First-principles data

r2SCAN+rVV10 gives fluorite CdF2 [Fm-3m] a Poisson's ratio from the Hill-averaged bulk and shear moduli of 0.362, a polycrystalline P-wave velocity of 5.096 km/s, a transverse sound velocity v$_t$ of the polycrystalline aggregate of 2.368 km/s and a Debye characteristic temperature from elastic data of 337.7 K. In the lab, it shows a Poisson's ratio of 0.36 (fluorite, 295 K, Hill average of single-crystal constants, ultrasonic pulse), a longitudinal speed of sound of 4.829 km/s (fluorite, 295 K, Hill average of single-crystal constants, ultrasonic pulse), a transverse speed of sound of 2.26 km/s (fluorite, 295 K, Hill average of single-crystal constants, ultrasonic pulse) and a Debye temperature of 328 K. DFT-LDA predicts that rocksalt zirconium monocarbide [Fm$\bar{3}$m] has a density of states within about 0.4 eV of the Fermi energy of 0.159 states/eV per atom. PET-OMAD-S (machine-learned potential) gives ε-cobalt monosilicide (under an applied pressure of 1.5 GPa) a modulus of rigidity (Hill average) of 122.6 GPa, a VRH Young's modulus of 312.8 GPa, a second-order elastic constant C$_{11}$ of 391.7 GPa, a second-order elastic constant C$_{12}$ of 153.5 GPa, a second-order elastic constant C$_{44}$ of 125.0 GPa and a Poisson's ratio from the Hill-averaged bulk and shear moduli of 0.276. When CoSi (P213) at ambient pressure is measured, the C11 is 345.3 GPa (single crystal, 300 K), the C12 is 131.3 GPa (single crystal, 300 K) and the C44 is 115.9 GPa (single crystal, 300 K). r2SCAN meta-GGA predicts that B2 CuPd [Pm$\bar{3}$m] has a volume per atom of 13.2 A^3/atom. In experiments on it, the volume is 13.34 Å³/atom (diffraction). DFT (PBE) gives the scandium lead selenide ScPb$_3$Se$_4$ [Pm$\bar{3}$m] (remark: doubtful) a density of states within about 0.4 eV of the Fermi energy of 0.544 states/eV per atom. r2SCAN meta-GGA gives L12 Co$_3$Ta [Pm$\bar{3}$m] a density of states within about 0.2 eV of the Fermi energy of 0.686 states/eV per atom, a ⟨v$_F$⟩ of 3.022 10⁵ m/s, a ħω_p (directional average) of 4.404 eV and a mean ρ$_0$ × λ over crystal directions of 10.93 10⁻¹⁶ Ω m². DFT (PBEsol) gives niobium monoxide [Pm$\bar{3}$m] a lattice parameter a of 4.188 angstrom, a ρ of 7.384 g/cm³, a nearest-neighbor distance averaged over all atoms of 2.094 angstrom, a shortest O nearest-neighbour distance of 2.094 angstrom and a longest O–neighbour distance in the first coordination sphere of 2.094 angstrom. Experiment gives it a = 4.211 Å (cubic) and a density of 7.3 g/cm³ (X-ray). Stillinger-Weber (force field) gives Zn$_4$TeSe$_3$ [P$\bar{4}$3m] a modulus of rigidity (Hill average) of 32.85 GPa, a VRH Young's modulus of 85.56 GPa, a maximum phonon frequency at Γ (simulation cell) of 323.5 cm⁻¹, a mixing enthalpy with respect to F$\bar{4}$3m ZnSe and F$\bar{4}$3m ZnTe of 17.43 meV atom⁻¹, a Poisson's ratio from the Hill-averaged bulk and shear moduli of 0.302 and a polycrystalline P-wave velocity of 4.657 km/s.